First-principles data

crystal & space group & system & method & result & observed \\
\hline
VO[BO2F(OH)] & P212121 & - & r2SCAN+U+rVV10 & net moment 0.0 μB/atom & - \\
antiperovskite InNi3N & - & (100) face, slab: large & RPBE & adsorption energy of H by RPBE -0.20 eV; adsorption energy of Cl by RPBE -0.88 eV; adsorption energy of H less that of Cl by RPBE 0.68 eV & - \\
Lu2SrS4 & #62 & - & r2SCAN+rVV10 & calculated band gap 2.1 eV & - \\
Sn2MgSe5 & #13 & - & r2SCAN+rVV10 & density 5.34 g/cm³; energy above competing phases 35 meV/atom; cohesive energy 3.43 eV/atom & - \\
AlNi & #62 & - & r²SCAN & density 5.98 g/cm³; cohesive energy 4.69 eV/atom; states at Fermi level 0.337 per eV per atom & AlNi (Pm-3m): density = 5.86 g/cm³ \\
RbSm2CuS4 & Cmcm & - & r2SCAN+rVV10 & volume 24 Å³/atom & volume = 24.17 Å³/atom (diffraction) \\
D022 Al3V & - & (110) face & r2SCAN+rVV10 & surface energy 2.2 J/m2 & - \\
BiCa2I & #15 & - & r2SCAN+rVV10 & net moment 0.0 μB/atom & - \\
Pt24IrCo7 & #221 & - & r²SCAN & energy of formation -0.1 eV/atom & - \\
AlFe7B6 & #38 & - & r²SCAN & density 6.54 g/cm³; energy above competing phases 16 meV/atom; cohesive energy 5.51 eV/atom; states at Fermi level 0.41 per eV per atom & - \\
SiC & #36 & - & HSE & calculated band gap 3.2 eV & SiC (6H): band gap = 3.0 eV (indirect, approximate) \\
Al2Rh3Ta & #123 & (110) face & r²SCAN & surface energy 2.4 J/m2 & - \\
GaCo4Fe3 & #123 & - & r²SCAN & energy of formation -0.2 eV/atom & - \\
Ti3Na2O7 & #11 & - & r²SCAN & shear modulus 46 GPa; Young's modulus 121 GPa & - \\
Bi3Ga5O12 & Ia-3d & - & HSE & calculated least direct gap 4.56 eV; calculated band gap with spin-orbit coupling 3.78 eV & - \\
Y3SiTe6 & C2/m & - & r2SCAN+D4 & volume 35 Å³/atom & - \\
Bi4Fe8O19 & P2/m & - & r2SCAN+U & volume 13 Å³/atom & - \\
TaNi2Cu & C2/m & - & r²SCAN & shear modulus 73 GPa; Young's modulus 196 GPa & - \\
TlAlO3 & Pnma & - & r2SCAN+rVV10 & energy of formation -2.1 eV/atom & - \\
Gd2MgThO6 & Cmc21 & - & r²SCAN & net moment 0.0 μB/atom & - \\
SnCuNaTe2 & #62 & interstitial H (H_{i}) & the study of a defect (r2SCAN+rVV10, against HSE06's band edges) & defect's formation energy in mid-gap, under the growth that favours it 1.44 eV & - \\
Zn3Ni12Hf & #229 & - & r²SCAN & energy of formation -0.2 eV/atom & - \\
InK15Rb16O8Cl16 & #8 & (100) face & r2SCAN+rVV10 & surface energy 0.3 J/m2 & - \\
Na2Mo2O7 & C2/m & (010) surface & r²SCAN & surface energy 0.3 J/m2 & - \\